DFT results

With GGA-PBE, we obtain for YZrFe<sub>2</sub>Co<sub>2</sub> (No. 44) an E<sub>f</sub> of -0.20 eV per atom.
With PET-OMat-S (machine-learned potential), we obtain for TaNbCSi (No. 160) an E<sub>f</sub> of -0.41 eV per atom.
With HSE06 hybrid DFT, we obtain for B3 AlP (uniaxial [001] strain of +0.75%) a theoretical lowest direct bandgap of 4.300 eV. Experiment gives unstrained AlP (zincblende, F-43m) a smallest direct gap of 3.62 eV (298 K).
With MACE-MPA-0 (machine-learned potential), we obtain for CdInAlO<sub>4</sub> (No. 160) (uniaxial [0001] strain of -1.5%) a lowest zone-center optical phonon frequency (negative if imaginary) of 71.89 cm^-1.
Calculations on TiNb<sub>2</sub>MoN<sub>4</sub> (No. 156) (+1% biaxial (11-20) strain at constant perpendicular cell length) with optB88-vdW yield a DOS within ~0.2 eV of E<sub>F</sub> of 0.405 states/eV per atom.
Calculations on GaSb (F-43m) (on the lattice of InSb) with optB88-vdW (remark: doubtful) yield a G<sub>VRH</sub> of 18.87 GPa, a VRH-averaged elastic modulus E of 41.37 GPa, an elastic tensor component C<sub>11</sub> of 38.32 GPa, an elastic tensor component C<sub>12</sub> of 6.43 GPa, an elastic tensor component C<sub>44</sub> of 21.13 GPa and an isotropic Poisson ratio (VRH) of 0.096. As measured, unstrained GaSb (sphalerite, F-43m) has a Poisson's ratio of 0.3. As measured, unstrained GaSb (zincblende, F-43m) has a shear modulus of 35.4 GPa (isotropic polycrystal average) and a Young's modulus of 88 GPa (isotropic polycrystal average).
With PBE+D3(BJ), we obtain for In<sub>4</sub>AlGaSe<sub>3</sub>S<sub>3</sub> (No. 8) a minimum first-shell coordination distance d<sub>min</sub> of Se of 2.655 angstrom and a longest Se–neighbour distance in the first coordination sphere of 2.692 angstrom.
With SevenNet-l3i5 (machine-learned potential), we obtain for Na2LiS3 (Amm2) (+2% biaxial strain in the (001) plane, other dimensions held) an E(ε) − E(0) of 2.806 meV/atom and an average in-plane normal stress (+ tensile, − compressive) of 1.020 GPa.
Calculations on γ-TiCu with r2SCAN meta-GGA yield a cell parameter a of 3.105 angstrom, a cell parameter along the c axis of 5.871 angstrom, a ρ of 6.538 g cm⁻³, a mean nearest-neighbour (NN) spacing of 2.583 angstrom, a minimum first-shell coordination distance d<sub>min</sub> of Ti of 2.627 angstrom and a longest Ti–neighbour distance in the first coordination sphere of 3.153 angstrom. Experimentally, it has a = 3.107, c = 5.919 Å (γ, B11). Experimentally, TiCu (amorphous) has a density of 6.25 g/cm³.
Calculations on HgTe (No. 181) with GGA-PBEsol yield a ρ of 8.860 g cm⁻³, a mean nearest-neighbour (NN) spacing of 2.848 angstrom, a cell parameter a of 4.572 angstrom, a cell parameter along the c axis of 10.20 angstrom and an avg. NN distance at the Hg site (4 neighbors) of 2.848 angstrom. Experiment gives HgTe (F-43m) a density of 8.17 g/cm³.
Calculations on MnHgSeTe (No. 156) with SevenNet-0 (machine-learned potential) (remark: not the ground state) yield an average volume per atom of 31.5 Å³/atom.
With GGA-PBEsol, we obtain for RbNaLi2Cl6 (Pmm2) (at 1.5 GPa) a cell parameter a of 4.757 angstrom, a b lattice parameter of 9.978 angstrom, a cell parameter along the c axis of 4.586 angstrom, a ρ of 2.556 g cm⁻³, a mean nearest-neighbour (NN) spacing of 2.562 angstrom and a minimum first-shell coordination distance d<sub>min</sub> of Rb of 3.285 angstrom.
With PET-OMAD-S (machine-learned potential), we obtain for TiW<sub>4</sub>Ru<sub>5</sub> (No. 123) an E<sub>f</sub> of -0.04 eV per atom.
With GFN1-xTB (tight binding), we obtain for AlB3N4 (Pmm2) (at 6 GPa) an average volume per atom of 8.9 Å³/atom.
Calculations on a 2D form of Bi<sub>2</sub>SeTe<sub>2</sub> with HSE06 hybrid DFT yield a theoretical band-gap energy of 1.49 eV.
Calculations on ordered GaP<sub>0.5</sub>Sb<sub>0.5</sub> (No. 115) with GGA-PBEsol yield a ρ of 5.037 g cm⁻³, a mean nearest-neighbour (NN) spacing of 2.459 angstrom, a cell parameter a of 4.076 angstrom, a cell parameter along the c axis of 5.797 angstrom and an avg. NN distance at the P site (4 neighbors) of 2.414 angstrom.
Calculations on AgNiCu<sub>2</sub>Al<sub>4</sub> (No. 47) ((001)-plane biaxial strain: +4.5%) with GGA-PBE yield an average volume per atom of 14.0 Å³/atom.
With GGA-PBE, we obtain for ScCu<sub>2</sub>InO<sub>4</sub> (No. 10) ((001)-plane biaxial strain: +1%) a longest In–neighbour distance in the first coordination sphere of 2.241 angstrom and an out-of-plane strain ε<sub>⊥</sub> for the (001) orientation of -0.605 %.
With GGA-PBEsol, we obtain for vacancy-ordered double perovskite Rb2WCl6 (Fm-3m) an average volume per atom of 26.4 Å³/atom. When it is measured, the volume is 27.42 Å³/atom (293 K, diffraction).
Calculations on In3Ga2P5 (I-4m2) (+2.4% uniaxial strain along [100]) with HSE03 yield a theoretical band-gap energy of 1.24 eV.
Calculations on FeNi (No. 166) with EAM (force field) yield an average volume per atom of 11.2 Å³/atom. Measurements on FeNi (P4/mmm) find a volume of 11.49 Å³/atom (diffraction).
With r2SCAN meta-GGA, we obtain for ordered PbS<sub>0.5</sub>Se<sub>0.5</sub> (No. 123) (remark: doubtful: it includes the strain energy of another functional's geometry) a relative energy E<sub>rel</sub> (reference: R-3m structure) of 11.57 meV/atom.
Calculations on ordered Zr<sub>0.4</sub>Ti<sub>0.6</sub>N (No. 12) (+2.4% strain along [001], no Poisson relaxation) with GGA-PBE yield a theoretical band-gap energy of 0.00 eV.
With GGA-PBEsol, we obtain for Li4NaF5 (I4/mmm) (+3.38% shear strain between [001] and [100]) a directionally averaged hole effective mass (harmonic mean) of 2.243 m0, an E(ε) − E(0) of 1.445 meV/atom and a shear component of the stress tensor of 1.509 GPa.